GaCuCl4 (C2/m) | PBE+D3(BJ) | average volume per atom 21.1 Å³ per atom [experiment: GaCuCl4 (P-42c): volume = 24.90 Å³/atom (288 K, diffraction)]
Ge8SSe7 (Pm) | rev-vdW-DF2 | shortest S–neighbor distance in the first coordination shell 2.442 Å | largest S–ligand distance in the first coordination shell 2.511 Å
Na2HgI4 (I-4) | PBE (remark: doubtful) | harmonic mean of the directional hole effective masses 1.137 mₑ
Bi2Sb2Se3Te3 (R3m), +1% uniaxial strain along [11-20] | PBE+D3(BJ) (remark: doubtful: the gap is so narrow that the bands may be inverted) | harmonic mean of the directional hole effective masses 0.113 mₑ
Sb2Te3, sheet, +1.6% uniaxial strain along a shortest lattice vector | PBEsol | E_strain 1.238 meV per atom | σ2D (uniaxial, tensile positive) 0.910 N/m
Na2Pt (P63/mmc), +0.5% biaxial strain in the (10-10) plane | LDA | frequency of the lowest Γ-point optical mode (negative values denote imaginary frequencies) -52.06 1/cm
SnZnF6 (Pm), +2% biaxial strain in the (100) plane | HSE06@PBE | theoretical bandgap energy 3.98 eV
TaPb2ScO6 (Pmm2) | PBE | largest Sc–ligand distance in the first coordination shell 2.273 Å
PdTi7Si8 (Pm) | MACE-MPA-0 (machine-learned potential) | frequency of the lowest Γ-point optical mode (negative values denote imaginary frequencies) 61.55 1/cm
AuRbSe (Cmcm), +0.8% biaxial strain in the (100) plane | PW91 | electron effective mass m* 0.49 mₑ
MnS (P63/mmc), on the lattice of MnSe | PET-OMat-S (machine-learned potential) | bulk elastic modulus 24 GPa [experiment: unstrained MnS (Fm-3m): bulk modulus = 72 GPa]
ZrPbO3 (Amm2), -0.5% biaxial strain in the (010) plane | LDA | average volume per atom 14.0 Å³ per atom [experiment: unstrained ZrPbO3 (Amm2): volume = 14.36 Å³/atom (diffraction)]
CuAu-ordered AlGaAs2 (P-4m2), +2% uniaxial strain along [001], other dimensions held | LDA | frequency of the lowest Γ-point optical mode (negative values denote imaginary frequencies) 87.84 1/cm
CuTi (P-6m2) | PBEsol | density of states within about 0.2 eV of the Fermi energy 1.080 states/eV per atom | Fermi-surface average of vF 2.854 10⁵ m/s
MgF2 (P42/mnm), on the lattice of MnF2 | PBEsol | bulk elastic modulus 41 GPa [experiment: unstrained MgF2 (rutile, P42/mnm): bulk modulus = 100.13 GPa (single crystal, 293 K, isothermal, Hill average from single-crystal constants, ultrasonic pulse)]
Sc3Ga2N5 (R-3m), on the lattice of Sc3In2N5 | PBEsol | ⟨dNN⟩ 2.264 Å | Ga-site bond length averaged over the 6 nearest neighbours 2.244 Å
MnRuO3 (R3c) | PBE | average volume per atom 10.3 Å³ per atom
chalcopyrite AlCuS2, +2% uniaxial strain along [100], other dimensions held | PBE | electron effective mass m* 0.21 mₑ [experiment: unstrained AlCuS2 (I-42d): electron mass = 0.12 m_e (single crystal, exciton reflectivity analysis)]
Ga2AlP3 (P63mc) | optB88-vdW | electron effective mass m* 0.32 mₑ
Zn2Cd5SSe6 (R3m), +3% biaxial strain in the (10-10) plane | PBEsol | (10-10) out-of-plane strain -3.059 %
CoPd3Ni2Si3 (P3m1) | TPSS (remark: doubtful: it includes the strain energy of another functional's geometry) | formation energy -0.21 eV atom⁻¹
ZnI2O6 (P21), +1.5% biaxial strain in the (001) plane, other dimensions held | r²SCAN | ⟨dNN⟩ 1.846 Å | shortest O–neighbor distance in the first coordination shell 1.819 Å | largest O–ligand distance in the first coordination shell 2.084 Å
VSnSe4 (P-3m1) | PBE+D3(BJ) | a-axis lattice constant 3.648 Å | unit cell dimension c 11.63 Å | crystallographic density Dx 6.013 g/cc | ⟨dNN⟩ 2.612 Å | shortest Se–neighbor distance in the first coordination shell 2.545 Å | largest Se–ligand distance in the first coordination shell 2.679 Å
Ga2In2AsSb3 (R3m) | PBEsol | density of states within about 0.2 eV of the Fermi energy 0.081 states/eV per atom